Computed values

r²SCAN+SOC run on chalcopyrite AgInTe2 finished: cell volume per atom = 34.1 Å^3/atom; vs lab value: volume = 33.02 Å³/atom (diffraction)
PET-OMAD-S (machine-learned potential) run on rhombohedral LuTlSe2 (R-3m, #166) finished: cell volume per atom = 26.7 Å^3/atom